Calculated properties

- fluorite-type silicon(IV) oxide (space group Fm-3m): LDA V/N 8 Å³/atom [experiment: SiO2 (P3121): volume = 12.58 Å³/atom (diffraction)]
- CuPbSbTe<sub>3</sub> (space group P2<sub>1</sub>/m): MACE-MPA-0 (machine-learned potential) formation energy -0.2 eV per atom